DFT results

When CeBN$_2$ (No. 167) is calculated with r²SCAN, the V/N is 12.6 A^3/atom. As measured, CeBN2 (P-1) has a volume of 12.31 Å³/atom (diffraction).
We ran an estimate of Ce³⁺'s light (r2SCAN+U ΔSCF and a learned potential's force constants, scaled to measurement) on BaMgO$_2$ (No. 152) and found that its estimated Ce³⁺ 5d→4f emission energy is 3.15 eV.
We ran r²SCAN on Sc$_2$Co$_3$Ga (No. 164) and found that its V/N is 14.0 A^3/atom.
When the (1 1 1) facet of Ti$_9$W$_9$Re$_8$Tc$_6$ (No. 225) is calculated with PBEsol, the surface energy per unit area is 3.32 J/m2.
We ran the study of a defect (r2SCAN+rVV10, against HSE06's band edges, with one trapped carrier's self-interaction removed) on arsenic on the selenium site in CdBe$_3$Se$_4$ (No. 33) and found that its mid-gap defect formation energy in the most favourable chemical-potential limit is 0.29 eV.
When the (0 0 1) facet of Fe$_3$Rh$_2$Ga (No. 123) is calculated with r²SCAN, the r²SCAN adsorption energy of O is 0.93 eV.
We ran r2SCAN+rVV10 on Y8Bi7Te9 (P-4m2) and found that its V/N is 29.4 A^3/atom.
When AuInS$_2$ (No. 166) is calculated with HSE06, the formation enthalpy is -0.49 eV/atom.
When Li$_4$NiSn$_4$O$_{12}$ (No. 24) is calculated with r²SCAN, the V/N is 11.4 A^3/atom.
When HfSnO$_4$ (No. 47) is calculated with HSE06, the theoretical direct gap E$_g$^dir is 3.02 eV and the theoretical band-gap energy (incl. SOC) is 3.02 eV.
When SiBCP (No. 31) is calculated with r2SCAN+rVV10, the theoretical E$_g$ is 0.93 eV.
When CaSnS$_2$ (No. 166) is calculated with HSE06+D3, the net magnetization is 0.00 μB per atom.
When HgAl$_2$O$_4$ (No. 227) is calculated with NEVPT2, the position of the ⁴A_2(⁴F) → ⁴T_1(⁴F) band of Co²⁺ is 0.89 eV and the d–d excitation energy to the ⁴T_1(P) state of Co(II) is 2.49 eV.
We ran r²SCAN on KBaBiSnO6 (F-43m) and found that its G is 93 GPa and its modulus of elasticity in tension is 224 GPa.
We ran r²SCAN on Zr$_7$PtB$_8$N$_2$ (No. 187) and found that its V/N is 11.7 A^3/atom.
When YNiGe (No. 44) is calculated with r²SCAN, the G is 47 GPa and the modulus of elasticity in tension is 121 GPa.
We ran RPBE on the (11$\bar{2}$2) facet of Mn$_5$Si$_3$B (No. 189) and found that its O adsorption energy (RPBE) is -1.35 eV, its C adsorption energy (RPBE) is 1.85 eV and its RPBE adsorption energy of C relative to that of O is 3.20 eV.
When BeCN$_2$ (No. 36) is calculated with r2SCAN+rVV10, the formation enthalpy is -0.65 eV/atom.
When TiW(PO$_4$)$_3$ (No. 161) is calculated with r2SCAN+U, the formation enthalpy is -2.58 eV/atom.
When the (0 1 1) facet of LaGa$_6$ (No. 63) is calculated with r²SCAN, the workfunction is 4.01 eV.
When the (1 0 0) facet of Ruddlesden-Popper bilayer calcium ruthenate is calculated with r2SCAN+rVV10, the workfunction is 2.62 eV.
We ran r²SCAN on spinel ZnV$_2$O$_4$ and found that its V/N is 10.4 A^3/atom. Measurements on ZnV2O4 (Fd-3m) find a volume of 10.62 Å³/atom (diffraction).
We ran r²SCAN on Mo$_2$Au$_2$CO$_2$ (No. 166) and found that its V/N is 12.9 A^3/atom.
We ran r²SCAN on Zr$_6$Cu$_{17}$Al$_7$ (No. 225) and found that its V/N is 14.3 A^3/atom.
We ran r²SCAN on Pt$_3$Ag (No. 166) and found that its V/N is 15.7 A^3/atom. Experiment gives Pt3Ag (Pm-3m) a volume of 14.83 Å³/atom (diffraction).
We ran r²SCAN on Zn$_2$Au$_3$TaO$_6$ (No. 12) and found that its bulk elastic modulus is 148 GPa.
When a neutral vacant nitrogen site in CaHf$_2$N$_2$ (No. 166) is calculated with r²SCAN, the M$_{tot}$(with vacancy) − M$_{tot}$(pristine) is 0.00 μ_B.
We ran HSE06 on Rb$_2$PtSnSe$_4$ (No. 140) and found that its theoretical E$_g$ is 2.44 eV.
When the ($\bar{1}$ 1 1) facet of V$_5$Se$_8$ (No. 2) is calculated with PBEsol (remark: perhaps lowered by a distortion), the surface energy per unit area is 0.63 J/m2.
When Sc$_2$GeSe$_4$ (No. 166) is calculated with r2SCAN+rVV10, the density ρ is 4.78 g/cc, the decomposition energy ΔE$_d$ (compound minus competing phases) is 96 meV per atom and the E$_{coh}$ per atom is 4.70 eV/atom.
When Y$_7$Pt$_3$ (No. 186) is calculated with r²SCAN, the bulk elastic modulus is 63 GPa.
When the (1 1 1) facet of LuNi (No. 63) (NM calculation) is calculated with r²SCAN, the surface energy per unit area is 1.35 J/m2.